Within r2SCAN meta-GGA, Nd6Zn5 (I4/mmm) is found to have an E_form of -0.31 eV/atom.
Within r²SCAN+U, monoclinic FeAsO4 is found to have an E_form of -1.54 eV/atom. Measurements on FeAsO4 (P21/c) find a formation enthalpy of -899 kJ/mol (298.15 K, calorimetry).
Within r2SCAN meta-GGA, Ca2HfO4 (P42/ncm) is found to have an E_form of -3.46 eV/atom.
Li2AgIn (F-43m) was studied in r2SCAN meta-GGA, where its E_form equals -0.31 eV/atom.